Calculated properties

According to HSE06@PBE, InKP2S7 (space group No. 5) (under biaxial strain of -2.25% in the (001) plane) has a computed bandgap energy of 2.9 eV.
At the r2SCAN+rVV10 level, AlGa5N5P (space group No. 8) (+0.5% uniaxial strain parallel to [010]) shows a computed bandgap energy of 0.3 eV.
According to hybrid DFT (HSE06), AlY2LaO6 (space group No. 31) (with the lattice vectors of LaLu2AlO6) has a computed bandgap energy of 5.5 eV.
At the DFT-PBE level, TaNbN2 (space group No. 187) shows a computed bandgap energy of 0.0 eV.
At the DFT-PBE level, PbMgS2 (space group R3m) shows a computed bandgap energy of 1.2 eV.
When ZnTe (P63mc) is measured, the band gap is 2.3 eV (nanostructure, micro-photoluminescence of single nanowires at room temperature). According to r2SCAN0, wurtzite zinc telluride (space group No. 186) has a computed bandgap energy of 3.4 eV.
In experiments on TiO2 (anatase, I41/amd), the band gap is 3.3 eV. At the PBE+U level, cubic titanium(IV) oxide (space group No. 225) shows a computed bandgap energy of 1.5 eV.
According to PBE0, PtSnS4 (space group No. 156) (under biaxial strain of +1.6% in the (0001) plane) has a computed bandgap energy of 1.9 eV.
At the DFT-PBEsol level, Ti2HfSr3O9 (space group No. 123) (+2.4% uniaxial strain parallel to [001]) shows a computed bandgap energy of 1.7 eV.
Measurements on ScNbO4 (monoclinic wolframite-type, P2/c) find a band gap of 4.8 eV (powder, UV-vis diffuse reflectance). According to GW (G₀W₀@LDA), ScNbO4 (space group P-4m2) has a computed bandgap energy of 3.1 eV.
At the MS2 level, Ti2TaVSi4 (space group Pmmm) (+1.5% uniaxial strain along [010]) shows a computed bandgap energy of 0.0 eV.
According to DFT-PBEsol, Ni2Pd (space group No. 71) (ferromagnetic (110) sheets with alternating magnetization) has a computed bandgap energy of 0.0 eV.
According to HSE06@PBE, AgInClBr (space group Amm2) has a computed bandgap energy of 1.8 eV.
According to HSE03, ZrGeO4 (zirconium orthogermanate) (space group No. 65) has a computed bandgap energy of 2.8 eV.
According to B3LYP, CuAuTl2O2 (space group No. 12) has a computed bandgap energy of 2.0 eV.
At the DFT-PBEsol level, MgS2 (space group No. 166) ([0001]–[1-100] shear strain: +4.5%) shows a computed bandgap energy of 0.9 eV.
According to HSE06@PBE, a sheet of MoTe2 (molybdenum(IV) telluride) (+0.8% in-plane uniaxial strain perpendicular to the shortest lattice vector) has a computed bandgap energy of 1.7 eV.
At the r2SCAN+rVV10 level, AlB2N3 (space group No. 12) shows a computed bandgap energy of 3.4 eV.
When InP (phase not stated) is measured, the band gap is 1.35 eV (direct, approximate). According to vdW-DF-C09, InP (indium monophosphide) (space group No. 123) has a computed bandgap energy of 0.0 eV.
According to RPBE, Sn2AuCu2Pd (space group No. 107) has a computed bandgap energy of 0.0 eV.
In the lab, unstrained ZrO2 (phase not stated) shows a band gap of 5.8 eV. According to HSE06@PBE, anatase-type ZrO2 (space group I41/amd) (on the lattice of SnO2) has a computed bandgap energy of 5.8 eV.
According to r2SCAN+rVV10, ZrTi3CrN5 (space group No. 107) (under biaxial strain of -2.4% in the (001) plane) has a computed bandgap energy of 0.0 eV.
At the HSE06@PBE level, Hf2PbBaO6 (space group No. 123) (under biaxial strain of +1.6% in the (001) plane) (remark: doubtful: the step to a band edge, which was taken from another method's bands, may not hold here) shows a computed bandgap energy of 4.7 eV.
In experiments on LaMnO3 (Pnma), the band gap is 1.1 eV (perovskite). According to DFT-PBEsol, LaMnO3 (lanthanum manganese oxide) (space group No. 62) has a computed bandgap energy of 0.0 eV.
At the DFT-PBEsol level, NbTaLi2O6 (space group No. 146) (+4.5% uniaxial strain parallel to [1-100]) shows a computed bandgap energy of 3.3 eV.
Measurements on AlAs (zinc blende, F-43m) find a band gap of 2.1 eV (photoresponse of surface barrier contact). At the hybrid DFT (HSE06) level, WZ aluminium arsenide shows a computed bandgap energy of 2.4 eV.
According to HSE06@PBE, CsCaBr3 (cesium calcium tribromide) (space group No. 194) has a computed bandgap energy of 5.4 eV.
Measurements on unstrained NiS (hexagonal NiAs-type, low-temperature phase, P63/mmc) find a band gap of 0.15 eV (single crystal, optical reflectivity). According to AM05, NiAs-type nickel sulphide (ε_biax = +3.6% in the (0001) plane, all other strains zero) has a computed bandgap energy of 0.0 eV.
Experimentally, PbSe (Fm-3m) has a band gap of 0.28 eV (direct). According to B3PW91, rock-salt lead monoselenide (space group No. 225) has a computed bandgap energy of 1.1 eV.
According to GW (G₀W₀@PBE), SnSi2O6 (space group No. 5) has a computed bandgap energy of 6.1 eV.
At the GW (G₀W₀@PBE) level, GeSi2O6 (space group No. 5) (+3% uniaxial strain parallel to [100]) shows a computed bandgap energy of 7.6 eV.
According to GW (G₀W₀@PBE), Al2YLaO6 (space group No. 164) has a computed bandgap energy of 5.2 eV.